DFT results

| formula | space group | case | method | remark | V/N [Å³ per atom] | measured |
|---|---|---|---|---|---|---|
| ordered Mg0.4Zn0.6O | Imm2 | -4.5% biaxial strain parallel to (001) | MACE-MPA-0 (machine-learned potential) | - | 11.9 | - |
| NpMn2 | Fd-3m | - | LDA | doubtful | 12.9 | - |
| OsV2 | P-3m1 | - | PBEsol | - | 13.2 | - |
| C6Si3Ti2V | P3m1 | at 2 gigapascals | WC | - | 11.3 | - |
| Cu3LaO4 | Pm-3n | at 12 gigapascals | PBEsol | - | 10.9 | - |
| MnRhCoAl | P-42m | - | MACE-MPA-0 (machine-learned potential) | - | 12.9 | - |
| Co2Hf3Ta2 | C2/m | - | PBEsol | - | 17.0 | - |
| O3PbZr | R-3c | - | r2SCAN | - | 14.2 | O3PbZr (Pbam): volume = 14.27 Å³/atom (100 K, diffraction) |